Simulation summary

We ran PBE on LiCa2LaTi4O12 (I4/mmm) (under an applied pressure of 4 GPa) and found that its computed direct gap E_g,dir is 2.067 eV. When MoReS2Se2 (P-6m2) (-0.8% biaxial strain in the (0001) plane) is calculated with PBE+D3(BJ), the cell parameter a is 3.128 Å, the c-axis length is 12.62 Å, the density ρ is 7.832 g/cm^3, the mean NN distance is 2.467 Å, the minimum first-shell coordination distance d_min of Se is 2.537 Å and the distance from Se to its farthest first-shell neighbor is 2.537 Å. We ran SevenNet-0 (machine-learned potential) on MnFeAlSb (P2_1) (uniaxial [001] strain of +3%) and found that its V/N is 15 A^3/atom. When Cu6SbAsSe8 (Amm2) (ε_biax = -0.75% in the (001) plane) is calculated with LDA, the DOS within ~0.4 eV of E_F is 0.385 states/eV per atom. When Sn2GePb (I212121) is calculated with PBEsol, the E_form is 0.1 eV per atom. We ran PET-MAD-S 1.6 (machine-learned potential) on Zn2BiBr (R-3m) (at 2 GPa) and found that its V/N is 24 A^3/atom. We ran GFN1-xTB (tight binding) on Ag (Im-3m) and found that its V/N is 19 A^3/atom. Experimentally, Ag (Fm-3m) has a volume of 17.06 Å³/atom (diffraction). We ran r2SCAN on YAu2Tl (Fm-3m) (under an applied pressure of 1 GPa) and found that its cell parameter a is 7.017 Å, its density ρ is 13.21 g/cm^3, its mean NN distance is 3.038 Å, its minimum first-shell coordination distance d_min of Tl is 3.038 Å, its distance from Tl to its farthest first-shell neighbor is 3.038 Å and its volume change is -1.158 %. We ran PBE on Mg2CdZnS4 (Pm) (on the lattice of Mg2CdZnSe4) and found that its lowest Γ-point phonon frequency excluding acoustic modes (imaginary reported as negative) is 60.55 cm⁻¹ and its mean electronic dielectric constant ε_∞ is 5.030. We ran LDA on InGaPSb (Pmm2) and found that its shear modulus (VRH average) is 32.42 GPa and its Hill-averaged Young's modulus is 82.78 GPa. When BiAs (R3m) (on the lattice of BiSb) is calculated with PBE (remark: without LO-TO splitting), the top zone-centre optical mode is 146 cm⁻¹. When TaVO5 (I4mm) is calculated with r2SCAN, the E_form is -2.6 eV per atom. When ordered PdGe0.5Si0.5 (P2_1) is calculated with r2SCAN (remark: doubtful: it relaxed to a cell whose proportions differ from the given one's by over 8%), the V/N is 16 A^3/atom. When GaScO3 (P3m1) is calculated with PBE (remark: doubtful: it includes the strain energy of another functional's geometry), the E_form is -2.5 eV per atom. When Hf2Ti2N3 (R3m) is calculated with PBEsol, the E_form is -1.6 eV per atom. When LaIr3GeSi (P6/mmm) is calculated with PBEsol, the DOS within ~0.4 eV of E_F is 0.294 states/eV per atom. We ran PBE on Pt3Ni2Ge2Si3 (Cmmm) (under an applied pressure of 4 GPa) and found that its DOS within ~0.2 eV of E_F is 0.409 states/eV per atom. When VWCN (Pmn2_1) is calculated with PET-MAD-S 1.6 (machine-learned potential), the bulk modulus B_0 is 311 GPa. We ran HSE06 on CrVSe4 (Imma) and found that its highest spin moment of any atom is 2.943 Bohr magnetons. When GaAl2As3 (P3m1) (ε_biax = +2% in the (11-20) plane) is calculated with GLLB-SC, the computed energy gap is 1.5 eV. When Li5Ta4O8 (F-43m) is calculated with SevenNet-l3i5 (machine-learned potential) (remark: doubtful: the cells may differ in a second way, such as a distortion that only some of them made, so their differences needn't come from the stated change), the V/N is 10 A^3/atom. We ran LDA on a 2D form of ordered In0.5Ga0.5S (+2% in-plane biaxial strain) and found that its computed direct gap E_g,dir is 1.731 eV. We ran LDA on LaTaO4 (P-4m2) and found that its V/N is 12 A^3/atom. Measurements on LaTaO4 (Cmc21) find a volume of 13.72 Å³/atom (diffraction). We ran PET-OMat-S (machine-learned potential) on Zn2Mn2AsSb (P4mm) and found that its E_form is 0.1 eV per atom. When hexagonal sodium bismuthide (P6_3/mmc) is calculated with PBEsol (remark: without LO-TO splitting), the top zone-centre optical mode is 185 cm⁻¹. When chromium disilicide (CrSi2) (P6_422) (under an applied pressure of 3 GPa) is calculated with PBE, the volume change is -1.470 %. We ran PBE on KHAs2O6 (P2_1/c) (ε_biax = +1.2% in the (100) plane) and found that its distance from O to its farthest first-shell neighbor is 1.938 Å and its (100) out-of-plane strain is -1.224 %. We ran rVV10 on alpha-SnO (P4/nmm) (-2% biaxial strain in the (001) plane) and found that its computed energy gap is 0.2 eV. Measurements on unstrained SnO (P4/nmm) find a band gap of 0.7 eV. We ran PBEsol on Bi2ScAlO6 (P4/mmm) (under an applied pressure of 3 GPa) and found that its V/N is 12 A^3/atom. We ran PBE on InGaAl2N4 (P-4m2) and found that its computed energy gap is 1.6 eV. When VPtSi (F-43m) is calculated with AM05, the net spin moment is 0.3 Bohr magnetons per atom. When PbZrCO (P3m1) is calculated with rev-vdW-DF2, the conduction-band effective mass is 0.64 m_e.